First-principles data

Crystal, Space group, System, Theory, V/N [Å^3/atom], measured
antifluorite Rb2Se, Fm-3m, +1.2% equibiaxial strain in (001), PBEsol, 42.5, unstrained Rb2Se (Fm-3m): volume 42.97 Å³/atom (diffraction)
AlScIn2N4, R3m, -, vdW-DF-cx, 11.4, -
KSnAs, P63mc, -, LDA, 29.4, volume 31.13 Å³/atom (diffraction)
BeZnS2, P3m1, -, rSCAN, 16.9, -
normal spinel Mg2SnO4, Fd-3m, -, PBE, 11.9, -
KYSe2, R-3m, -, vdW-DF-C09, 28.1, -
hexagonal ReB2, P63/mmc, at 12 GPa, r2SCAN, 8.8, ReB2 (P63/mmc) at ambient pressure: volume 9.08 Å³/atom (diffraction)
In3AlN4, P3m1, -, PET-MAD-S 1.6 (machine-learned potential), 14.2, -